DFT-PBE run on trigonal ScCuS2 (space group P3m1) finished: volume = 18.4 Å³ per atom [experimental value: volume 18.40 Å³/atom (diffraction)]
optB86b-vdW run on hexagonal Ta4MnS8 (space group P63/mmc), neutral V_Ta center (site 2 of 2), vs. pure elements, 26 atoms/cell (remark: doubtful: it includes the strain energy of another functional's geometry) finished: defect formation energy = 4.75 eV
DFT-r2SCAN run on (001) silver perrhenate scheelite surface, film thickness 5.8 Å finished: electron affinity = 4.90 eV
DFT (LDA) run on HfSSe (space group P3m1), sheet, 3 layers finished: hole mass (harmonic mean over directions) = 0.190 m_e
SevenNet-0 (machine-learned potential) run on (100) monoclinic Zn2Al5 surface (space group C2/m), film thickness 14.1 Å finished: surface energy = 0.60 J/m²
PBE+D3(BJ) run on monoclinic ordered W0.5Mo0.5Se2 (space group C2/m), nanosheet, 2L finished: ionization potential = 5.00 eV
DFT-PBE run on orthorhombic YSc2In2N5 (space group Imm2) finished: density = 6.234 g/cm³, mean distance to the nearest neighbour = 2.290 Å, lattice constant a = 3.311 Å, lattice constant b = 4.697 Å, lattice constant c = 16.39 Å, mean distance from Sc to its 6 nearest neighbours = 2.297 Å
DFT-PBEsol run on cubic AuLiZn2 (space group Fm-3m) finished: density of states within about 0.4 eV of the Fermi level = 0.256 states/eV per atom